inverse spinel magnesium ferrite [Imma, no. 74] | vdW-DF-cx | volume 10 Å³ per atom; vs observed: MgFe2O4 (P4122): volume = 9.98 Å³/atom (diffraction)
GaZrPd2 [Fm-3m, no. 225] | optB86b-vdW | volume 16 Å³ per atom
Sr2YTaO6 [P21/c] | RPBE | volume 15 Å³ per atom; vs observed: volume = 14.04 Å³/atom (293 K, diffraction)
sperrylite (platinum diarsenide) | r2SCANh | volume 18 Å³ per atom; vs observed: volume = 17.70 Å³/atom (diffraction)
Co3Sn2S2 [R-3m] | BEEF-vdW | volume 16 Å³ per atom; vs observed: volume = 15.54 Å³/atom (diffraction)
rutile-type iridium(IV) oxide | vdW-DF3-opt2 | volume 11 Å³ per atom; vs observed: volume = 10.68 Å³/atom (diffraction)
karrooite (magnesium dititanate) | vdW-DF2 | volume 12 Å³ per atom; vs observed: volume = 11.37 Å³/atom (diffraction)
antifluorite rubidium(I) oxide | rev-vdW-DF2 | volume 26 Å³ per atom; vs observed: volume = 25.52 Å³/atom (diffraction)